Benchmark for Cu5Zn8 (I-43m)

Lattice constant a. Calculations give 8.883 Å with PBE. In the lab it is 8.86 Å (γ, cI52).

Formation energy. Calculations give -0.126 eV/atom with r2SCAN, -0.097 eV/atom with PET-OMat-S (machine-learned potential), -0.129 eV/atom with r2SCAN+rVV10 and -0.122 eV/atom with PBEsol. In the lab it is -158 kJ/mol, or -0.126 eV/atom (formation enthalpy, 298 K).

Bulk modulus. Calculations give 132 GPa with r2SCAN+rVV10, 126 GPa with r2SCAN and 128 GPa with PBEsol. In the lab it is 121 GPa (synchrotron powder XRD in a diamond anvil cell to 50 GPa).

Debye temperature. Calculations give 405 K with r2SCAN. In the lab it is 433 K (calorimetric, heat capacity below 4.2 K).

Resistivity at 300 K. Calculations give 6.6 μΩ cm with r2SCAN. In the lab it is 10.7 μΩ cm (298 K).

Volume. Calculations give 13.48 Å³/atom with PBE, 12.66 Å³/atom with r2SCAN+rVV10, 12.83 Å³/atom with r2SCAN, 12.67 Å³/atom with PBEsol and 13.41 Å³/atom with PET-OMat-S (machine-learned potential). In the lab it is 13.46 Å³/atom (diffraction).

Band gap. Calculations give 0.00 eV with r2SCAN, 0.00 eV with PBEsol, 0.00 eV with RPBE, 0.00 eV with r2SCAN+rVV10 and 0.00 eV with PBE. In the lab it is 0 eV (metallic, no gap).